AgSrO$_{2}$ in P4/mmm, +1.6% uniaxial strain along [001], other dimensions held; r2SCAN meta-GGA; density of states N(E) averaged over approximately E$_{F}$ ± 0.2 eV 0.150 states/eV per atom; average band velocity magnitude at E$_{F}$ 8.539 10⁵ m/s; E$_{strained}$ − E$_{unstrained}$ 1.640 meV/atom; axial stress under uniaxial loading (tensile positive) 2.176 GPa
PdTi$_{2}$Si$_{2}$ in P4/mbm; HSE06 hybrid DFT; density of states N(E) averaged over approximately E$_{F}$ ± 0.2 eV 0.330 states/eV per atom
Sc2Y in I4/mmm; WC+SOC; density of states N(E) averaged over approximately E$_{F}$ ± 0.2 eV 1.728 states/eV per atom; average band velocity magnitude at E$_{F}$ 2.481 10⁵ m/s
Zr$_{3}$N$_{2}$ in R$\bar{3}$m, +2.4% uniaxial strain along [1-100]; rev-vdW-DF2; density of states N(E) averaged over approximately E$_{F}$ ± 0.2 eV 0.516 states/eV per atom
SnSi2 in Imma, at 2 GPa; r2SCAN meta-GGA; density of states N(E) averaged over approximately E$_{F}$ ± 0.2 eV 0.088 states/eV per atom
bcc Nb, -0.75% uniaxial strain along [001]; BLYP; density of states N(E) averaged over approximately E$_{F}$ ± 0.2 eV 1.687 states/eV per atom; average band velocity magnitude at E$_{F}$ 5.138 10⁵ m/s; orientationally averaged unscreened plasma frequency 8.877 eV; ab-plane unscreened plasma frequency 8.850 eV; Drude ħω_p (c-axis component) 8.933 eV; bulk resistivity × MFP, directional mean 4.008 10⁻¹⁶ Ω m²; vs measured: unstrained Nb (Im-3m): plasma energy = 7.91 eV (from infrared Drude fit, optical), product of resistivity and mean free path = 3.7 10⁻¹⁶ Ω m² (the empirical constant of Goodman and Kuhn)
CuAgBa$_{2}$ in R3m, -2% biaxial strain in the (11-20) plane; HISS; density of states N(E) averaged over approximately E$_{F}$ ± 0.2 eV 0.601 states/eV per atom; average band velocity magnitude at E$_{F}$ 4.399 10⁵ m/s; E$_{strained}$ − E$_{unstrained}$ 2.968 meV/atom; average in-plane stress (tensile positive) -0.609 GPa
CuCrNb$_{2}$ in Fm$\bar{3}$m; N12-SX; density of states N(E) averaged over approximately E$_{F}$ ± 0.2 eV 0.582 states/eV per atom
L10 IrTa; vdW-DF3-opt2; density of states N(E) averaged over approximately E$_{F}$ ± 0.2 eV 0.721 states/eV per atom; average band velocity magnitude at E$_{F}$ 6.561 10⁵ m/s; orientationally averaged unscreened plasma frequency 7.639 eV; ab-plane unscreened plasma frequency 7.660 eV; Drude ħω_p (c-axis component) 7.597 eV; bulk resistivity × MFP, directional mean 6.242 10⁻¹⁶ Ω m²
GaMoNbTi in P4mm; AM05; density of states N(E) averaged over approximately E$_{F}$ ± 0.2 eV 0.428 states/eV per atom; average band velocity magnitude at E$_{F}$ 3.315 10⁵ m/s
CdScLaMg in F$\bar{4}$3m, -1% uniaxial strain along [100]; r2SCAN meta-GGA; density of states N(E) averaged over approximately E$_{F}$ ± 0.2 eV 1.117 states/eV per atom; average band velocity magnitude at E$_{F}$ 2.613 10⁵ m/s; E$_{strained}$ − E$_{unstrained}$ 0.466 meV/atom; axial stress under uniaxial loading (tensile positive) -0.582 GPa
Sn$_{2}$S$_{3}$ in P$\bar{3}$m1, on the lattice of Sn2Se3; mBEEF; density of states N(E) averaged over approximately E$_{F}$ ± 0.2 eV 0.290 states/eV per atom
SnAuCu in I4/mmm, +1.5% uniaxial strain along [110]; optB88-vdW; density of states N(E) averaged over approximately E$_{F}$ ± 0.2 eV 0.326 states/eV per atom; E$_{strained}$ − E$_{unstrained}$ 0.889 meV/atom; axial stress under uniaxial loading (tensile positive) 0.853 GPa
InFe$_{2}$B$_{2}$ in Cmmm; DFT-LDA (remark: not the ground state); density of states N(E) averaged over approximately E$_{F}$ ± 0.2 eV 0.721 states/eV per atom; degree of spin polarisation around E$_{F}$ -19.22 %; largest on-site spin moment 0.899 μ_B
CuLaGe$_{3}$ in I4mm; r2SCAN meta-GGA; density of states N(E) averaged over approximately E$_{F}$ ± 0.2 eV 0.324 states/eV per atom; orientationally averaged unscreened plasma frequency 5.807 eV; ab-plane unscreened plasma frequency 6.840 eV; Drude ħω_p (c-axis component) 2.758 eV; bulk resistivity × MFP, directional mean 13.78 10⁻¹⁶ Ω m²; basal-plane ρλ 10.25 10⁻¹⁶ Ω m²
RuW$_{4}$Ta$_{3}$ in Pmm2; DFT (PBEsol); density of states N(E) averaged over approximately E$_{F}$ ± 0.2 eV 0.728 states/eV per atom; shear modulus (VRH average) 99.11 GPa; VRH Young's modulus 265.1 GPa; Hill-averaged Poisson ratio 0.338; polycrystalline longitudinal sound velocity 4.804 km/s; polycrystalline shear wave velocity 2.379 km/s
Pd$_{2}$V in Immm, -0.8% uniaxial strain along [001]; AM05; density of states N(E) averaged over approximately E$_{F}$ ± 0.2 eV 0.819 states/eV per atom; average band velocity magnitude at E$_{F}$ 4.064 10⁵ m/s; E$_{strained}$ − E$_{unstrained}$ 0.653 meV/atom; axial stress under uniaxial loading (tensile positive) -1.845 GPa
CaZnGa2Al in I-4m2, +1.5% biaxial strain in the (001) plane; BLYP; density of states N(E) averaged over approximately E$_{F}$ ± 0.2 eV 0.263 states/eV per atom; E$_{strained}$ − E$_{unstrained}$ 2.688 meV/atom; average in-plane stress (tensile positive) 1.407 GPa
RuAu in P4/nmm; DFT (PBEsol); density of states N(E) averaged over approximately E$_{F}$ ± 0.2 eV 0.819 states/eV per atom; average band velocity magnitude at E$_{F}$ 4.114 10⁵ m/s; shear modulus (VRH average) 79.43 GPa; VRH Young's modulus 212.9 GPa; elastic stiffness constant C$_{11}$ 401.6 GPa; elastic stiffness constant C$_{12}$ 127.9 GPa
Pb2ZnSnSe4 in P2/m; DFT (PBEsol); density of states N(E) averaged over approximately E$_{F}$ ± 0.2 eV 0.106 states/eV per atom; shear modulus (VRH average) 23.24 GPa; VRH Young's modulus 61.49 GPa; Hill-averaged Poisson ratio 0.323; polycrystalline longitudinal sound velocity 3.436 km/s; polycrystalline shear wave velocity 1.757 km/s
NiV$_{2}$Si$_{2}$ in P4/mbm; r2SCAN+rVV10; density of states N(E) averaged over approximately E$_{F}$ ± 0.2 eV 0.838 states/eV per atom
TiTe in P$\bar{6}$m2; DFT (PBEsol); density of states N(E) averaged over approximately E$_{F}$ ± 0.2 eV 0.316 states/eV per atom; average band velocity magnitude at E$_{F}$ 2.085 10⁵ m/s
Al$_{3}$CoRu$_{2}$ in P4/mmm; HSE06 hybrid DFT; density of states N(E) averaged over approximately E$_{F}$ ± 0.2 eV 0.352 states/eV per atom; shear modulus (VRH average) 132.7 GPa; VRH Young's modulus 329.9 GPa; elastic stiffness constant C$_{11}$ 387.5 GPa; elastic stiffness constant C$_{12}$ 115.6 GPa; elastic stiffness constant C$_{13}$ 131.8 GPa
Ta2NbWCu2 in Cmmm; LDA+SOC; density of states N(E) averaged over approximately E$_{F}$ ± 0.2 eV 0.643 states/eV per atom
Zn$_{2}$SrP in I$\bar{4}$m2, on the lattice of SrAu2P; r2SCAN+rVV10; density of states N(E) averaged over approximately E$_{F}$ ± 0.2 eV 0.350 states/eV per atom; average band velocity magnitude at E$_{F}$ 5.778 10⁵ m/s
Mg4Pt3AuGa2 in C2, +2% biaxial strain in the (001) plane; optB86b-vdW; density of states N(E) averaged over approximately E$_{F}$ ± 0.2 eV 0.310 states/eV per atom
Cd2PdCuP2 in P-6m2; DFT (PBEsol); density of states N(E) averaged over approximately E$_{F}$ ± 0.2 eV 0.402 states/eV per atom
TiMoCo2 in Cmmm; LAK; density of states N(E) averaged over approximately E$_{F}$ ± 0.2 eV 1.013 states/eV per atom; average band velocity magnitude at E$_{F}$ 3.422 10⁵ m/s
AgInSb in Fmmm; vdW-DF-C09; density of states N(E) averaged over approximately E$_{F}$ ± 0.2 eV 0.436 states/eV per atom
Sn$_{2}$AlMgBa in I$\bar{4}$m2, +2.25% shear strain between [001] and [100]; DFT (PBEsol); density of states N(E) averaged over approximately E$_{F}$ ± 0.2 eV 0.398 states/eV per atom; E$_{strained}$ − E$_{unstrained}$ 0.757 meV/atom; shear stress τ 0.367 GPa
ordered Nb$_{2}$In$_{0.5}$Al$_{0.5}$C in P$\bar{6}$m2; r2SCAN meta-GGA; density of states N(E) averaged over approximately E$_{F}$ ± 0.2 eV 0.424 states/eV per atom
Y$_{3}$ZnC in Pm$\bar{3}$m; DFT (PBEsol) (remark: doubtful: the average over energy may be far from the value at the Fermi level itself, and can even change the other way); density of states N(E) averaged over approximately E$_{F}$ ± 0.2 eV 1.338 states/eV per atom